hybrid DFT (HSE06) run on monoclinic calcium metavanadate (space group C2/m) finished: calculated band gap = 4.51 eV
DFT (r2SCAN) run on orthorhombic Ge₂Pa₃Si₉Y₃ (space group Pmma) finished: calculated band gap = 0.00 eV
hybrid DFT (HSE06) run on half-Heusler NiSbSc (space group F4̄3m) finished: calculated band gap = 0.39 eV [lab value: band gap = 0.38 eV (Arrhenius fit of resistivity)]
hybrid DFT (HSE06) run on Zn2Te3O8 (space group C2/c) finished: calculated band gap = 4.78 eV [lab value: band gap = 3.75 eV (single crystal, optical absorption)]
DFT (r2SCAN) run on hexagonal FeN₄V₃ (space group P6̄m2) finished: calculated band gap = 0.00 eV
hybrid DFT (HSE06) run on tetragonal plumbous oxide (space group I4₁/a) finished: calculated band gap = 3.16 eV [lab value: PbO (P4/nmm): band gap = 1.94 eV (an indirect gap, at 300 K, by optical absorption, on a single crystal)]
hybrid DFT (HSE06) run on SnGe2Si (space group I-42d) finished: calculated band gap = 0.96 eV
HSEsol run on orthorhombic Pt₃₅S₃₆Sn (space group Pmm2) finished: calculated band gap = 0.70 eV
hybrid DFT (HSE06) run on tetragonal C₂NiRa (space group P4/nmm) finished: calculated band gap = 0.96 eV
GW (G0W0@r2SCAN) run on orthorhombic Al₃N₄Y (space group Pmc2₁), start: r²SCAN finished: calculated band gap = 4.29 eV
hybrid DFT (HSE06) run on monoclinic Cd₄Cu₂Ga₃LiSe₁₀ (space group C2) finished: calculated band gap = 1.45 eV
hybrid DFT (HSE06) run on Y2IrO6 (space group P21/c) finished: calculated band gap = 1.83 eV
DFT (r2SCAN) run on tetragonal tantalum(IV) oxide (space group I4₁/a) finished: calculated band gap = 0.68 eV [lab value: TaO2 (P42/mnm): band gap = 0.3 eV (film, spectroscopic ellipsometry)]
hybrid DFT (HSE06) run on ZnNiIn4Al4F30 (space group P-1) finished: calculated band gap = 2.85 eV
hybrid DFT (HSE06) run on rhombohedral Al₆Mg₁₁O₃₂Ti₆ (space group R32) finished: calculated band gap = 5.27 eV
hybrid DFT (HSE06) run on Sn2SeS (space group Pmc21) finished: calculated band gap = 0.87 eV
hybrid DFT (HSE06) run on orthorhombic CsNb₃O₈ (space group Cmcm) finished: calculated band gap = 4.13 eV
hybrid DFT (HSE06) run on rhombohedral Cu₄Mg₃O₈Te (space group R3̄m) finished: calculated band gap = 1.28 eV
DFT (r2SCAN) run on triclinic GdO₂₈PaSn₂V₈ (space group P1̄) finished: calculated band gap = 2.99 eV
DFT (r2SCAN) run on Ni2CuZn2Bi (space group P4/nmm) finished: calculated band gap = 0.00 eV
hybrid DFT (HSE06) run on LiBeGa3As4 (space group I222) finished: calculated band gap = 1.62 eV
hybrid DFT (HSE06) run on SbB3O6 (space group P212121) finished: calculated band gap = 5.62 eV
DFT (r2SCAN) run on orthorhombic GaNTi₃ (space group Cmcm) finished: calculated band gap = 0.00 eV
DFT (r2SCAN) run on tetragonal O₆Si₂Ti (space group P4₃2₁2) finished: calculated band gap = 4.85 eV